Calculated properties

We ran BEEF-vdW on Ni3Ge in #194 (on the lattice of Ni3Sn) and found that its mean density of states in a window of roughly ±0.2 eV centred on E_F is 0.888 states/eV per atom.

We ran PET-OMat-S+D3(BJ) (machine-learned potential) on Hg7Se5Te2 in #160 and found that its formation energy is -0.12 eV atom⁻¹.

In the lab, MgGeP2 (sphalerite, F-43m) shows a band gap of 2.0 eV. We ran GLLB-SC on MgGeP2 in #122 and found that its computed direct band gap is 2.553 eV.

When ordered Sc0.5Ga0.5N in #25 (on the lattice of ScInN2) is calculated with hybrid DFT (HSE06), the computed bandgap energy is 1.79 eV.

We ran SCAN on FeLaSr2O6 in #225 (on the lattice of Ba2LaFeO6) and found that its max. atomic spin moment m_s is 2.642 Bohr magnetons.

In experiments on NbSe2 (P-6m2), the volume is 21.56 Å³/atom (diffraction). We ran HSE06+D3(BJ) on NbSe2 in #12 and found that its cell volume per atom is 19.9 Å3/atom.

We ran DFT (r2SCAN) on TiNi4Pt in F-43m (remark: without LO-TO splitting) and found that its highest Γ-point phonon frequency is 424 cm⁻¹.

When BaSiF6 in #225 (+3% biaxial strain in the (001) plane) is calculated with vdW-DF-cx, the E_strained − E_unstrained is 13.18 meV atom⁻¹ and the mean biaxial stress (tension positive) is 3.164 GPa.

When WTaN2 in #26 (on the lattice of TaNbN2) is calculated with OFR2, the mean density of states in a window of roughly ±0.2 eV centred on E_F is 0.599 states/eV per atom.

When LiFeI4 in I-4 is calculated with r2SCAN50, the max. atomic spin moment m_s is 4.118 Bohr magnetons.

We ran rSCAN on NiPtAg2O4 in P2/m (+3% uniaxial strain along [010]) and found that its computed direct band gap is 0.803 eV.

When AlGe2Sb in #122 (+1.6% biaxial strain in the (001) plane) is calculated with DFT-LDA, the minimum optical phonon frequency ω_min at the Γ point (imaginary modes negative) is 62.76 cm⁻¹.

When Ca2Mg3Pd2 in C2/m (+1% biaxial strain in the (001) plane) is calculated with DFT (PBEsol), the minimum optical phonon frequency ω_min at the Γ point (imaginary modes negative) is 75.98 cm⁻¹.

When Hf2GaPb3 in P-4m2 (at 3 GPa) is calculated with DFT (r2SCAN), the computed bandgap energy is 0.00 eV.

When Bi4RuMn in #10 is calculated with MACE-MPA-0 (machine-learned potential) (remark: not the ground state), the formation energy is 0.12 eV atom⁻¹.

We ran DFT (PBEsol) on V2Zr3CN4 in #156 and found that its cell volume per atom is 10.7 Å3/atom.

When TaZr2Se6 in P-3m1 is calculated with r2SCAN+D3(BJ) (remark: without LO-TO splitting), the highest Γ-point phonon frequency is 280 cm⁻¹.

When CaClI in #12 (at 1 GPa) is calculated with r2SCAN+rVV10, the computed direct band gap is 4.529 eV.

We ran DFT (r2SCAN) on TiTaAlC in P63mc and found that its mean density of states in a window of roughly ±0.2 eV centred on E_F is 0.334 states/eV per atom.

We ran DFT (r2SCAN) on AuCoSr2N in #123 and found that its minimum optical phonon frequency ω_min at the Γ point (imaginary modes negative) is 49.01 cm⁻¹.

We ran MACE-MPA-0 (machine-learned potential) on KCsSe in #131 (remark: without LO-TO splitting) and found that its highest Γ-point phonon frequency is 127 cm⁻¹.

We ran HSEsol on Pd4Eu2AsP3 in #38 and found that its mean density of states in a window of roughly ±0.2 eV centred on E_F is 0.308 states/eV per atom, its spin polarization near the Fermi level is 7.83 % and its max. atomic spin moment m_s is 6.891 Bohr magnetons.

When La3Cs3Te2S4 in #1 is calculated with DFT (r2SCAN), the cell volume per atom is 37.0 Å3/atom.

When AlGa2SbAs2 in #21 is calculated with hybrid DFT (HSE06) (remark: doubtful: the cell and its end members may not have kept one structure), the energy of mixing ΔE_mix (reference states: Ga2AlSb3 and Ga2AlAs3, both in space group F222) is 28.13 meV atom⁻¹.